{"compound": "K2N2F", "space_group": "C2/m", "method": "BLYP", "volume per atom [Å³/atom]": 19.9}
{"compound": "In5AlAs6", "space_group": "P31m", "method": "DFT (LDA)", "volume per atom [Å³/atom]": 26.6}
{"compound": "ZrRu", "space_group": "Cmcm", "method": "r2SCAN+rVV10", "volume per atom [Å³/atom]": 17.5, "experiment": "ZrRu (Pm-3m): volume = 17.21 Å³/atom (diffraction)"}
{"compound": "Ga5N2P3", "space_group": "Imm2", "method": "r2SCAN+D3(BJ)", "volume per atom [Å³/atom]": 16.1}
{"compound": "RbK2ReO4", "space_group": "I-4", "method": "DFT (LDA)", "volume per atom [Å³/atom]": 17.9}
{"compound": "Fe5Ni4Ir2Ga", "space_group": "P1", "method": "DFT-r2SCAN", "remark": "doubtful", "volume per atom [Å³/atom]": 12.2}
{"compound": "CuAg3N4C4O4", "space_group": "P-1", "method": "rev-vdW-DF2", "volume per atom [Å³/atom]": 15.1}
{"compound": "Ca4MgTe4S", "space_group": "Immm", "method": "mBEEF", "volume per atom [Å³/atom]": 30.2}
{"compound": "WRu2Ni2", "space_group": "Fmm2", "method": "DFT-HSE06", "volume per atom [Å³/atom]": 12.7}
{"compound": "ZrTiSe4", "space_group": "C2/m", "method": "r2SCAN+D3(BJ)", "volume per atom [Å³/atom]": 23.7, "experiment": "ZrTiSe4 (P2/m): volume = 23.13 Å³/atom (diffraction)"}
{"compound": "Ti5V3Cr16", "space_group": "P-43m", "method": "DFT-r2SCAN", "volume per atom [Å³/atom]": 12.8}
{"compound": "BaPdInSn2", "space_group": "I4mm", "method": "DFT-PBEsol", "volume per atom [Å³/atom]": 26.4}